Simulation summary

Formula; Symmetry; System; Functional; Remark; Result; experiment
cubic NiSi2 (nickel disilicide); #225; -; PBE; -; volume 13.5 Å³/atom; volume = 13.17 Å³/atom (diffraction)
tetragonal ThOs2Si2; #139; +1.5% [001] uniaxial strain; PBEsol; -; lowest optical phonon at the zone centre (negative if imaginary) 96.76 cm⁻¹; -
wurtzite CdTe; P63mc; +1.5% uniaxial strain along [1-100]; r²SCAN0; -; calculated smallest direct gap 2.567 eV; CdTe (P63mc): band gap = 1.47 eV (film, UV-Vis absorption)
Au2Cu; P-3m1; +1.5% biaxial strain in the (0001) plane; PBE+D3(BJ); -; "density of states within about 0.2 eV of the Fermi level 0.290 states/eV per atom; mean Fermi velocity 11.12 10⁵ m/s; energy relative to the unstrained cell 4.552 meV/atom; mean in-plane stress, positive in tension 2.929 GPa"; -
Sr2RuHfO6; P4/mmm; -; TPSS; -; calculated band gap 0.00 eV; -
monoclinic Nb3W3C5; #8; -0.8% equibiaxial strain in (001); PBE; -; volume 11.6 Å³/atom; -
cubic HfCoSi; #216; -; PBE; -; "density of states within about 0.2 eV of the Fermi level 1.386 states/eV per atom; mean Fermi velocity 1.766 10⁵ m/s; spin polarisation near the Fermi level -28.55 %; largest spin moment on one atom 0.455 μB; Drude plasma energy (mean over directions) 3.014 eV; resistivity times mean free path, ρλ (mean over directions) 12.13 10⁻¹⁶ Ω m²"; -
orthorhombic Ga2AlAs3; #44; -; PBEsol; -; hole mass (harmonic mean over directions) 0.098 m_e; -
D022 tantalum trialuminide; -; +2% [001] uniaxial strain; EAM (force field); -; "energy relative to the unstrained cell 1.088 meV/atom; uniaxial stress, positive in tension 1.102 GPa"; -
Na2CuNbO4; P-6m2; at 1.5 GPa; MACE-MPA-0 (machine-learned potential); -; volume 13.4 Å³/atom; -
orthorhombic ordered AlP0.25As0.75; #25; -; PET-MAD-S 1.6 (machine-learned potential); -; volume 22.3 Å³/atom; -
hexagonal Ta6AlSiC4; #187; -; r2SCAN; -; calculated band gap 0.00 eV; -
hexagonal Ta2NbN3; #189; -; PBEsol; -; energy of formation -1.37 eV/atom; -
CdSeMoO6; -; freestanding sheet, +3% in-plane biaxial strain; LDA; -; ionization energy 8.70 eV; -
tetragonal CdGeS2; #140; -; SevenNet-0 (machine-learned potential); doubtful: it includes the strain energy of another functional's geometry; energy of formation -0.15 eV/atom; -
CdI2-type hafnium(IV) sulfide; -; +2% [1-100] uniaxial strain; PBE+D3(BJ); -; volume 21.9 Å³/atom; -